Compound; Space group; Theory; Result; observed
Zn2Te3O8; C2/c; revPBE+D3; volume 15 Å³/atom; volume 14.82 Å³/atom (diffraction)
tetragonal CsPb2Br5; I4/mcm, tetragonal; rVV10, Reuss's bound, as under hydrostatic pressure; B_0 18 GPa; bulk modulus 11.5 GPa (tetragonal layered, high-pressure diffraction)
orthorhombic lithium thiogallate; -; DFT-PBE; "unit-cell parameter a 6.598 Å; unit-cell edge length b 7.930 Å; unit-cell edge length c 6.303 Å"; a = 6.513, b = 7.863, c = 6.218 Å (orthorhombic Pna21, single crystal, X-ray diffraction, on the paper's own axes)
Na2In2SiS6; Cc; r2SCAN0; "unit-cell parameter a 11.977 Å; unit-cell edge length b 7.884 Å; unit-cell edge length c 12.271 Å; β 108.23 degrees"; -